DFT results

Within SevenNet-0 (machine-learned potential), magnesium mercury zinc telluride (MgHgZn2Te4) in I-42m is found to have a volume of 32.4 Å3/atom.

Ta2VCo2Mo in C2/m was studied in r2SCAN, where its volume equals 14.1 Å3/atom.

Within HSE06+D3(BJ), W4S5Se3 in P3m1 (at 0.5 GPa) is found to have a lowest Γ-point phonon frequency excluding acoustic modes (imaginary reported as negative) of 23.86 cm^-1.

Within BEEF-vdW, Mg3ZnSeTe3 in Pm is found to have a volume of 31.8 Å3/atom.

Within PET-MAD-S 1.6 (machine-learned potential), 4H-ZnS in P63mc (-2% uniaxial strain along [11-20]) is found to have a volume of 19.4 Å3/atom. Measurements on unstrained ZnS (4-layer polytype, P63mc) find a volume of 19.81 Å³/atom (diffraction).

CSi7 in Cm was studied in PBEsol (remark: without LO-TO splitting), where its ω_max(Γ) equals 725 cm^-1.

potassium rhodium sulfide (KRhS2) in P-3m1 was studied in AM05, where its ΔH_f equals -0.74 eV atom⁻¹.

Within AM05+SOC, magnesium platinum silicide (MgPt2Si) in I4/mmm is found to have a density of states within about 0.2 eV of the Fermi energy of 0.693 states/eV per atom and an average Fermi velocity of 3.938 10⁵ m/s.

gallium aluminum nitride (GaAl3N4) in P-4m2 was studied in PBEsol, where its lowest Γ-point phonon frequency excluding acoustic modes (imaginary reported as negative) equals 181.5 cm^-1, its κ_l,avg (300 K) equals 114.6 W/m·K, its in-plane (⊥ c) lattice thermal conductivity at 300 K equals 137.3 W/m·K, its κ_ph ∥ c at 300 K equals 68.99 W/m·K and its κ_l,avg (300 K, no isotope scattering) equals 118.7 W/m·K.

Within PBEsol, ZnGa2Se3Te in P1 is found to have a directional harmonic mean hole mass ⟨1/m_h*⟩⁻¹ of 0.231 mₑ, a Hill shear modulus of 24.32 GPa, a Hill-averaged Young's modulus of 60.75 GPa, an ω_max(Γ) of the simulation cell of 243.4 cm^-1, a Poisson's ratio (Voigt–Reuss–Hill average) of 0.249 and a longitudinal sound velocity v_l (polycrystalline) of 3.676 km/s.

InAl2GaBAs5 in Cm (+3% biaxial strain in the (001) plane) was studied in HSE06, where its longest Al bond length in the first coordination shell equals 2.533 Å and its ε_zz (z normal to the (001) plane) equals -2.370 %.

Rb2CdF2Cl2 in I4/mmm (at 4.5 GPa) was studied in r2SCAN, where its lowest Γ-point phonon frequency excluding acoustic modes (imaginary reported as negative) equals 61.00 cm^-1, its direction-averaged optical dielectric constant equals 2.644, its isotropically averaged refractive index n(λ → ∞) equals 1.626 and its double refraction (n_e − n_o) equals 0.059.

Zn2GeO4 in I-42m was studied in r2SCAN, where its density ρ equals 4.821 g cm⁻³, its mean nearest-neighbor separation equals 1.822 Å, its unit-cell edge length a equals 4.751 Å, its lattice parameter c equals 8.162 Å and its average Ge-site bond length (4 nearest neighbors) equals 1.760 Å. In the lab, Zn2GeO4 (R-3) shows a density of 4.823 g/cm³.

Li3SH in Pm-3m was studied in SCAN+rVV10, where its computed minimum direct energy gap equals 5.580 eV.

BaIn2Te2Se2 in C2 was studied in BEEF-vdW, where its ΔH_f equals -0.90 eV atom⁻¹.

Y2Ge2O7 in C2/m (+2% biaxial strain in the (001) plane) was studied in HSE06, where its unit-cell edge length a equals 7.114 Å, its cell length b equals 9.342 Å, its lattice parameter c equals 4.863 Å, its density ρ equals 4.587 g cm⁻³, its mean nearest-neighbor separation equals 1.843 Å and its min. Ge–1NN distance equals 1.748 Å.